{"formula": "SbAlSe2Te", "sg": "R3m", "xc": "PBE+D3(BJ)", "remark": "doubtful: the gap is so narrow that the bands may be inverted", "conduction-band effective mass [mₑ]": 0.23}
{"formula": "WSSe", "sg": "P-3m1", "case": "+1% axial strain in the [11-20] direction", "xc": "GW (G0W0@PBE)", "remark": "doubtful", "calculated bandgap energy [eV]": 1.18, "measured": "WSSe (P3m1): optical gap 1.9 eV (film, 1 layer, 0 K, photoluminescence)"}
{"formula": "Ti2TaCo6Al3", "sg": "Pmm2", "case": "+0.5% biaxial strain in the (001) plane", "xc": "DFT-PBEsol", "magnetic moment [μB/atom]": 0.04}
{"formula": "Al2AgCo2Ni", "sg": "P-4m2", "xc": "EAM (force field)", "remark": "doubtful: it relaxed to a cell whose proportions differ from the given one's by over 8%", "bulk modulus B [GPa]": 86}
{"formula": "ZnMgSi4O10", "sg": "Amm2", "xc": "DFT-r2SCAN", "bulk modulus B [GPa]": 196}
{"formula": "AlHgEu2", "sg": "Fm-3m", "xc": "DFT-r2SCAN", "magnetic moment [μB/atom]": 3.49}
{"formula": "Zr3Hf2N5", "sg": "R-3m", "case": "+1% axial strain in the [010] direction", "xc": "PET-OMAD-S (machine-learned potential)", "volume per atom [Å³/atom]": 11.7}
{"formula": "ZnO", "sg": "F-43m", "case": "+3.6% shear strain between [001] and [110]", "xc": "MACE-MPA-0 (machine-learned potential)", "min. optical phonon freq. at Γ (imag. as negative) [1/cm]": 354.8}
{"formula": "FeLiC2O6", "sg": "R32", "xc": "DFT (LDA)", "remark": "doubtful: it includes the strain energy of another functional's geometry", "heat of formation [eV/atom]": -1.64}
{"formula": "Sc4InN5", "sg": "R-3m", "xc": "PET-OMAD-S (machine-learned potential)", "heat of formation [eV/atom]": -1.63}
{"formula": "CdI2-type NiO2", "case": "(0001)-plane biaxial strain: -1%", "xc": "PBE+D3(BJ)", "remark": "doubtful", "ε(0)": 15.0}
{"formula": "Ba2NI", "sg": "R-3m", "xc": "DFT-PBEsol", "orientationally averaged effective hole mass (harmonic average) [mₑ]": 1.460}